Task: estimate the rev-vdW-DF2 result for Al₅GaN₅Sb (space group P3m1) (+0.75% biaxial strain parallel to (0001)).
Answer: average volume per atom 13.4 A^3/atom

Task: estimate the rigid-ion Morse (force field) result for anticotunnite dilithium oxide (+1.5% biaxial strain parallel to (100)).
Answer: average volume per atom 7.9 A^3/atom
Experimentally, unstrained Li2O (Fm-3m) has a volume of 8.26 Å³/atom (diffraction).

Q: What does PET-OMat-S (machine-learned potential) give for Ag2CdSiTe4 (space group I-42m)?
A: The average volume per atom is 32.4 A^3/atom.

Task: estimate the SevenNet-0 (machine-learned potential) result for NiCuRb₂F₆ (space group Fm3̄m).
Answer: average volume per atom 14.2 A^3/atom

Q: What does DFT-PBEsol give for AuHg2AlS4 (space group I-42m)?
A: The average volume per atom is 22.9 A^3/atom.

Task: estimate the GFN1-xTB (tight binding) result for TiSe₃ (titanium triselenide) (space group Cmcm).
Answer: average volume per atom 18.6 A^3/atom

Task: estimate the HSEsol result for BaPt3Cu2 (space group P6/mmm).
Answer: average volume per atom 17.6 A^3/atom

Q: What does hybrid DFT (HSE06) give for Mg2Pb3S3Se2 (space group Imm2)?
A: The average volume per atom is 24.3 A^3/atom.

Task: estimate the MACE-MPA-0 (machine-learned potential) result for H2TaNbO6 (space group R3).
Answer: average volume per atom 9.3 A^3/atom

Q: What does DFT-PBEsol give for Cr₄ScC₄ (space group I4/m)?
A: The average volume per atom is 9.9 A^3/atom.

Task: estimate the hybrid DFT (HSE06) result for Sn₂Te (space group P6₃/mmc).
Answer: average volume per atom 29.7 A^3/atom

Q: What does DFT-PBEsol give for Ag₃ZnCd₆Sr (space group Amm2) (external pressure of 4 GPa)?
A: The average volume per atom is 20.2 A^3/atom.